Calculated properties

Formula, Space group, Case, experimental value, Theory, Remark, Result
tetragonal TaAs, I41md, -, -, PET-OMat-S (machine-learned potential), -, cell volume per atom 17.6 Å³ per atom
2H-WS2, P63/mmc, "sheet, 5 layers", "WS2 (R3m): electron affinity = 3.62 eV (film, 1 layer, inverse photoemission with UPS)", LDA, -, E_vac − E_CBM 4.36 eV
triclinic Sn5Ge, P1, "Sb-on-Sn substitution (site 8 of 10), 1 in 20", -, PBE, doubtful: it includes the strain energy of another functional's geometry, substitution energy E_sub 0.12 eV
orthorhombic Cu2NiO4, Imma, -, -, SevenNet-0 (machine-learned potential), doubtful: it relaxed to a cell whose proportions differ from the given one's by over 8%, polycrystalline transverse sound velocity 1.829 km s⁻¹; θ_D from the mean sound velocity 285.2 K